Calculated properties

optPBE-vdW run on tetragonal CuPd2Fe [P4/mmm, No. 123], +1.5% uniaxial strain along [001], other dimensions held finished: net magnetic moment μ = 0.88 Bohr magnetons per atom
SOGGA11 run on rhombohedral FeCaF6 [R-3, No. 148] finished: net magnetic moment μ = 0.25 Bohr magnetons per atom
HSE06 hybrid DFT run on Fe2NiPd [Cmmm], on the lattice of Fe2PtPd finished: net magnetic moment μ = 2.02 Bohr magnetons per atom
WC run on orthorhombic PdFeMn2 [Pmm2, No. 25], at 4 GPa finished: net magnetic moment μ = 2.57 Bohr magnetons per atom
r²SCAN+rVV10 run on tetragonal Al2Co4TiSc [P4/mmm, No. 123] finished: net magnetic moment μ = 0.13 Bohr magnetons per atom
HISS run on orthorhombic PtIrNiV [Pmmm, No. 47] finished: net magnetic moment μ = 0.59 Bohr magnetons per atom
DFT (PBEsol) run on trigonal Fe3As2 [P-3m1, No. 164] finished: net magnetic moment μ = 0.17 Bohr magnetons per atom
DFT-LDA run on orthorhombic SnInMn [Pmmm, No. 47] finished: net magnetic moment μ = 0.00 Bohr magnetons per atom
HSE06 hybrid DFT run on Fe2Ni2Tl [R-3m] finished: net magnetic moment μ = 1.53 Bohr magnetons per atom
r²SCAN+rVV10+SOC run on trigonal PdNiMnO6 [P312, No. 149] finished: net magnetic moment μ = 0.33 Bohr magnetons per atom
DFT (PBEsol) run on hexagonal VSe [P6_3/mmc, No. 194], -2% uniaxial strain along [0001] (remark: not the ground state) finished: net magnetic moment μ = 1.01 Bohr magnetons per atom
r²SCAN+rVV10 run on orthorhombic CuGeO3 [Pmma], -0.5% biaxial strain in the (001) plane (remark: not the ground state) finished: net magnetic moment μ = 0.20 Bohr magnetons per atom
DFT (PBEsol) run on tetragonal Ga2MnSe4 [I-4, No. 82], -2.4% biaxial strain in the (001) plane finished: net magnetic moment μ = 0.71 Bohr magnetons per atom
r2SCAN meta-GGA run on rhombohedral PtCoF6 [R-3, No. 148], +1.6% biaxial strain in the (10-10) plane finished: net magnetic moment μ = 0.38 Bohr magnetons per atom
r2SCAN meta-GGA run on BaIrF6 [R-3m], -1.5% biaxial strain in the (11-20) plane finished: net magnetic moment μ = 0.12 Bohr magnetons per atom
r2SCAN meta-GGA run on cubic AlPd2V [Fm-3m, No. 225], on the lattice of VNi2Al finished: net magnetic moment μ = 0.54 Bohr magnetons per atom
HISS run on monoclinic Pt2FeZr [C2/m, No. 12] finished: net magnetic moment μ = 0.66 Bohr magnetons per atom
r²SCAN+rVV10 run on VMn2Al [I4/mmm] (remark: doubtful) finished: net magnetic moment μ = 1.05 Bohr magnetons per atom [lab value: VMn2Al (L2_1, Fm-3m): saturation moment per atom 0.455 μB]
DFT-LDA run on cubic CoIrMnGe [F-43m, No. 216], at 9 GPa finished: net magnetic moment μ = 1.26 Bohr magnetons per atom
optB86b-vdW run on tetragonal PdCo2FeN [P4/mmm, No. 123], +2.25% shear strain between [110] and [001] finished: net magnetic moment μ = 1.20 Bohr magnetons per atom
GAM run on monoclinic Ni2CoPt6Cd3 [C2/m, No. 12] finished: net magnetic moment μ = 0.39 Bohr magnetons per atom
r2SCAN meta-GGA run on tetragonal NiCoZrSi2 [I-4m2, No. 119], +2% uniaxial strain along [001] finished: net magnetic moment μ = 0.25 Bohr magnetons per atom
DFT (PBEsol) run on rhombohedral IrSm6O12 [R-3, No. 148], on the lattice of La6IrO12 finished: net magnetic moment μ = 1.70 Bohr magnetons per atom
DFT (PBEsol) run on tetragonal Ni2CoLu3 [P4/mmm, No. 123] finished: net magnetic moment μ = 0.06 Bohr magnetons per atom
HSE06 hybrid DFT run on trigonal MnTiTe4 [P-3m1, No. 164] finished: net magnetic moment μ = 0.52 Bohr magnetons per atom
r²SCAN+SOC run on tetragonal AlIr2MnY [I-4m2, No. 119] (remark: not the ground state) finished: net magnetic moment μ = 0.77 Bohr magnetons per atom
LAK run on orthorhombic MoTiV2S8 [Pmm2, No. 25] finished: net magnetic moment μ = 0.14 Bohr magnetons per atom
AM05 run on FeNi4 [Immm] finished: net magnetic moment μ = 1.03 Bohr magnetons per atom [lab value: Ni0.8Fe0.2 (alloy, Fm-3m): saturation moment per atom 1 μB]
DFT-LDA run on PtNi5 [P-6m2] finished: net magnetic moment μ = 0.55 Bohr magnetons per atom
DFT (PBEsol) run on D022 Pt3V [I4/mmm, No. 139], -0.75% uniaxial strain along [110] finished: net magnetic moment μ = 0.12 Bohr magnetons per atom [lab value: unstrained Pt3V (I4/mmm): saturation moment per atom 0.025 μB (4.2 K, high-field magnetization to 150 kOe)]
LDA+U run on orthorhombic VSnHf2O8 [Cmm2, No. 35] finished: net magnetic moment μ = 0.08 Bohr magnetons per atom
mBEEF run on tetragonal AuCuSr2O4 [P4/mmm, No. 123] (remark: doubtful: the cell isn't fully relaxed) finished: net magnetic moment μ = 0.03 Bohr magnetons per atom